Calculated properties

Formula; Symmetry; System; experimental value; Method; Result
NbMnLaCaO6; P2_1, no. 4; -; -; r²SCAN; formation energy from the elements -3.11 eV/atom
Ru3Si7; Im-3m, no. 229; (111)-oriented surface; -; GGA-PBEsol; surface energy per unit area 1.51 J m-2
AlInN2; I-42d, no. 122; -; -; r²SCAN; compression modulus 173 GPa
Fe10Sr10O29; Pmmm, no. 47; -; -; r²SCAN+U, Reuss's bound at 300 K; bulk modulus at 300 K (Reuss average, r2SCAN+U) 140.7 GPa
W2Ba3O9; R-3c, no. 167; -; volume = 14.80 Å³/atom (diffraction); HSE; cell volume per atom 15.0 Å³/atom
Sc3MoN4; P2/c; -; -; Boltzmann equation in the hybrid HSE06; average phonon linewidth-to-frequency ratio at 300 K from the Boltzmann transport equation with HSE06 1.28 %
MgSiO3; Pbcn, no. 60; (110)-oriented surface; -; r²SCAN; ionisation energy 7.40 eV
IrFe3Zr2; R-3m, no. 166; -; -; r²SCAN+DMFT at 600 K with a fixed double counting; "DMFT-calculated visible light transmission (VLT) through a 10 nm metal layer 16 %; theoretical paramagnetic-state gap in the dynamical mean-field theory calculation of optical properties 0.0 eV; conductivity spectral weight from 0 to 0.5 eV in DMFT, normalised to its band-theory value 96 %; α(5000 nm) from DMFT 28.1 per μm; R(5000 nm) from DMFT 84 %; solar-weighted absorptance of a smooth, flat surface from dynamical mean-field theory 33.8 %"